r²SCAN gives Ta₅VN₆ (tantalum vanadium nitride) (space group P6̄) (+1% uniaxial deformation along [11̄00]) a DOS near EF (about ±0.4 eV) of 0.155 states/eV per atom, a strain energy of 1.419 meV atom⁻¹ and a σ (uniaxial, tension positive) of 4.343 GPa. r²SCAN predicts that Al₃As₂Sb (space group P3m1) (+1% isotropic strain within the (101̄0) plane) (remark: without LO-TO splitting) has a maximum zone-center phonon frequency (no LO-TO splitting) of 367 cm^-1. PET-MAD-S 1.6+D3(BJ) (machine-learned potential) gives NaHgSb (space group P63/mmc) a softest optical mode frequency at q = 0 (negative if unstable) of -54.15 cm^-1. LDA (VWN) gives GeSiO₄ (space group Cmmm) (in the HfSiO₄ lattice) a calculated band gap of 0.68 eV. PET-OMat-S (machine-learned potential) predicts that TaCuAl10 (space group R-3) (-2% uniaxial strain along [0001]) has a cell volume per atom of 16.0 Å³/atom. SCAN gives KCoF₃ (potassium cobalt fluoride) (space group P4/mmm) (at 6 gigapascals) a magnetic moment per atom of 0.00 μB per atom. LDA gives CdZnS₂ (cadmium zinc sulfide) (space group P4̄m2) (-1% uniaxial deformation along [110]) a softest optical mode frequency at q = 0 (negative if unstable) of 64.62 cm^-1, a one-third of the trace of the high-frequency dielectric tensor of 6.368 and a n∞ (orientational average) of 2.524. GGA-PBE predicts that rock-salt EuS (+1.6% uniaxial deformation along [111]) has a cell parameter a of 5.850 Å, a mass density of 6.106 g/cm3, a mean nearest-neighbour (NN) spacing of 2.925 Å, a minimum first-shell distance around Eu of 2.925 Å, a longest center-to-vertex distance in the Eu coordination polyhedron of 2.925 Å and a mean ε_trans of -0.417 %. When unstrained EuS (Fm-3m) is measured, a = 5.97 Å. When unstrained EuS (cubic, Fm-3m) is measured, the density is 5.7 g/cm³. B3LYP gives GaAlAsSb (space group Pmm2) (+2% uniaxial strain along [100], other dimensions held) a calculated band gap of 1.17 eV. LDA gives HfCrNO (space group R3m) (in the HfTiNO lattice) a magnetic moment per atom of 0.25 μB per atom. r²SCAN gives TiGeSiO₆ (space group P2) (-2% isotropic strain within the (001) plane) a strain energy of 5.956 meV atom⁻¹ and an average in-plane normal stress (+ tensile, − compressive) of -2.725 GPa. HSE predicts that GeSc₂Sb₂Te₇ (space group P3m1) has a calculated band gap of 0.70 eV. PBE+U gives LiNbO3-type MgTiO3 (space group R3c) an electron effective mass m* of 1.76 mₑ. GGA-PBE predicts that Ba₂TiPbO₆ (barium titanium lead oxide) (space group P4/mmm) has a cell volume per atom of 14.6 Å³/atom. PBE+D3(BJ) gives InSb₃Se₂Te₄ (space group Pm) a mass density of 6.535 g/cm3, a mean nearest-neighbour (NN) spacing of 2.915 Å, a cell parameter a of 7.209 Å, a unit cell dimension b of 4.195 Å, a c-axis length of 9.917 Å and a β angle of the conventional unit cell of 103.3 deg. LDA gives the Pt-Fe compound PtFe (space group Pm3̄m) (remark: not the ground state) a cell volume per atom of 13.2 Å³/atom. As measured, PtFe (P4/mmm) has a volume of 13.80 Å³/atom (diffraction). LDA gives ScSnSe₂I (space group I4̄m2) (+1% uniaxial deformation along [001]) a cell volume per atom of 31.8 Å³/atom. r²SCAN gives SnTe₂ (tin telluride) (space group Fd3̄m) (-3% isotropic strain within the (001) plane) a DOS near EF (about ±0.4 eV) of 0.535 states/eV per atom. PW91 predicts that zinc-blende CdS (-1.5% uniaxial deformation along [001]) has a strain energy of 0.497 meV atom⁻¹ and a σ (uniaxial, tension positive) of -0.360 GPa. GGA-PBE predicts that Mg₄S₂SeTe (space group P3m1) has a directional harmonic mean hole mass ⟨1/mh*⟩⁻¹ of 0.477 mₑ, a G_VRH of 16.33 GPa, an E_VRH of 43.75 GPa, a C11 of 69.22 GPa and a C12 of 36.85 GPa. PET-OMat-S (machine-learned potential) gives the Mn-Fe compound MnFe (space group Pm3̄m) a cell volume per atom of 11.1 Å³/atom. LDA predicts that CdZnTe2 (space group R3m) (+1% biaxial strain in the (0001) plane) has a directional harmonic mean hole mass ⟨1/mh*⟩⁻¹ of 0.161 mₑ, a strain energy of 1.684 meV atom⁻¹ and an average in-plane normal stress (+ tensile, − compressive) of 0.869 GPa. PET-OMat-S (machine-learned potential) gives W2CrO9 (space group P4/mmm) (remark: without LO-TO splitting) a maximum zone-center phonon frequency (no LO-TO splitting) of 866 cm^-1. vdW-DF-cx gives CdPbAsCl (space group P3m1) a DOS near EF (about ±0.2 eV) of 0.227 states/eV per atom. MACE-MPA-0 (machine-learned potential) predicts that Ba₂BiVO₆ (barium bismuth vanadium oxide) (space group Pm) has a G_VRH of 21.35 GPa and an E_VRH of 56.88 GPa. GGA-PBEsol gives the Mn-Fe-Ni compound MnFeNi₂ (space group Cmmm) (+1.2% isotropic strain within the (100) plane) a longest center-to-vertex distance in the Mn coordination polyhedron of 2.507 Å and a strain perpendicular to the (100) plane of -0.654 %. GGA-PBEsol gives Pb₃HfZrO₇ (lead hafnium zirconium oxide) (space group I4mm) an electron effective mass m* of 0.44 mₑ. GGA-PBEsol predicts that brannerite-type MnV₂O₆ (-2% isotropic strain within the (010) plane) has a maximum atom-resolved spin moment of 4.084 μ_B, a strain energy of 4.770 meV atom⁻¹ and an average in-plane normal stress (+ tensile, − compressive) of -3.493 GPa. r2SCAN+rVV10 predicts that alpha-VSO₅ (space group P4/n) (ferromagnetically ordered) has a maximum atom-resolved spin moment of 1.048 μ_B. GGA-PBE predicts that TiCoZn2 (space group Fm-3m) has a DOS near EF (about ±0.2 eV) of 0.595 states/eV per atom and an avg. Fermi velocity vF of 3.362 10⁵ m/s. HSE gives SnHgZnTe₃ (tin mercury zinc telluride) (space group P3m1) a calculated band gap of 0.93 eV. GGA-PBE gives CuPt-ordered GaAlAs₂ (uniaxial [0001] strain of -2.25%, laterally clamped) (remark: without LO-TO splitting) a maximum zone-center phonon frequency (no LO-TO splitting) of 365 cm^-1.